Simulation summary

r²SCAN predicts that ordered Sc₀.₅In₀.₅N in #166 (ε_[11̄00] = +2.4%, uniaxial) has a strain energy of 6.619 meV/atom and a tension-positive uniaxial stress of 7.463 GPa.
PET-MAD-S 1.6 (machine-learned potential) gives LiLu₄AlSe₈ in #216 a lowest zone-center optical phonon frequency (negative if imaginary) of 52.00 cm⁻¹.
PBEsol gives Zr₃NbN₄ in #65 an a-axis length of 6.381 angstrom, a b-axis length of 9.012 angstrom, a c lattice constant of 3.184 angstrom, a ρ_calc of 7.665 g/cm³ and a mean nearest-neighbour (NN) spacing of 2.248 angstrom.
LDA gives MnZnTe₂ in #58 a degree of spin polarisation around EF of -55.84 % and a max. atomic spin moment ms of 2.752 Bohr magnetons.
PBE predicts that ordered Ga₀.₅Al₀.₅BN₂ in #6 has an a-axis length of 4.758 angstrom, a b-axis length of 2.886 angstrom, a c lattice constant of 4.989 angstrom, a ρ_calc of 4.227 g/cm³, a mean nearest-neighbour (NN) spacing of 1.653 angstrom and a ∠(a, c) of the conventional cell of 90.07 degrees.
MACE-MPA-0 (machine-learned potential) predicts that ordered Ti₂Ge₀.₅Si₀.₅ in #187 has a lowest zone-center optical phonon frequency (negative if imaginary) of 114.5 cm⁻¹.
PBE gives DyBi₂O₄Br in #123 a max. atomic spin moment ms of 4.823 Bohr magnetons.
rev-vdW-DF2 gives ordered GeS₀.₅Se₀.₅ in #11 (ε_[100] = -0.8%, uniaxial) a computed minimum vertical band gap of 1.067 eV. Measurements on unstrained GeS0.5Se0.5 (alloy, Pnma) find a smallest direct gap of 1.38 eV (polarised absorption and photoreflectance).
r²SCAN gives TiSn₃S₈ in #65 (at 1.5 GPa) an atomic volume of 21.5 Å³ per atom.
PBEsol predicts that NaSi (sodium silicide) in #15 ((001)-plane biaxial strain: +2.4%) has a computed band-gap energy of 1.09 eV.
PBEsol gives HfO₂ (hafnium oxide) in #180 an atomic volume of 24.3 Å³ per atom. When HfO2 (P21/c) is measured, the volume is 11.53 Å³/atom (diffraction).
PBE0@PBE gives AlBiO₄ in #154 (keeping the AlSbO₄ lattice) a computed band-gap energy of 3.53 eV.